{"compound": "TiTaN₃", "space_group": "R3̄, #148", "method": "r2SCAN", "cell volume per atom [Å3/atom]": 11.0}
{"compound": "TiTaB2", "space_group": "Pmmm", "method": "r2SCAN", "cell volume per atom [Å3/atom]": 11.0}
{"compound": "sulvanite-type Cu₃TaTe₄", "method": "r2SCAN+rVV10", "cell volume per atom [Å3/atom]": 25.7}
{"compound": "La₂Zn₆Ge₃", "space_group": "P6̄2m, #189", "method": "r2SCAN", "cell volume per atom [Å3/atom]": 19.2, "experiment": "volume 19.41 Å³/atom (diffraction)"}